Sc$_{17}$VB$_{36}$ (#166)
functional: DFT (r2SCAN)
volume per atom: 9.9 Å^3/atom

Ti$_{35}$W (#187)
functional: DFT (r2SCAN)
volume per atom: 17.2 Å^3/atom

Ca$_7$PbZr$_8$(BO$_3$)$_{16}$ (#148)
functional: PBE0
volume per atom: 11.5 Å^3/atom

Mg$_4$Sb$_2$O$_9$ (#165)
functional: hybrid DFT (HSE06)
volume per atom: 10.7 Å^3/atom

MnNi$_7$As$_2$ (#139)
functional: DFT (r2SCAN)
volume per atom: 12.4 Å^3/atom

orthorhombic MgB$_{12}$C$_2$
functional: DFT (r2SCAN)
volume per atom: 7.2 Å^3/atom

SrNi$_2$Pt$_3$ (#191)
functional: DFT (r2SCAN)
volume per atom: 16.9 Å^3/atom

ZrRhZn (#63)
functional: DFT (r2SCAN)
volume per atom: 16.8 Å^3/atom

UIrGe2 (Immm)
functional: DFT (r2SCAN)
volume per atom: 19.3 Å^3/atom

TbSbTe (P4/nmm)
functional: r²SCAN+rVV10
volume per atom: 27.9 Å^3/atom

thorium titanate (ThTi$_2$O$_6$) (#15)
functional: DFT (r2SCAN)
volume per atom: 12.2 Å^3/atom
observed: volume = 12.11 Å³/atom (diffraction)

Sc$_2$RuGa$_8$ (#123)
functional: DFT (r2SCAN)
volume per atom: 16.9 Å^3/atom